DFT results

potassium peroxide (KO) (space group Cmce), +1.5% strain applied along the [100] axis
functional: DFT-LDA
mean atomic volume: 17.4 Å^3/atom
observed: unstrained KO (Cmce): volume 19.10 Å³/atom (diffraction)

CsCl-type RuV
functional: r2SCAN meta-GGA
mean atomic volume: 13.4 Å^3/atom
observed: volume 13.37 Å³/atom (diffraction)

Rh8Cu (space group I4/mmm)
functional: HSE06 hybrid DFT
mean atomic volume: 13.4 Å^3/atom

InGa2Al3As6 (space group R3)
functional: MS1
mean atomic volume: 23.9 Å^3/atom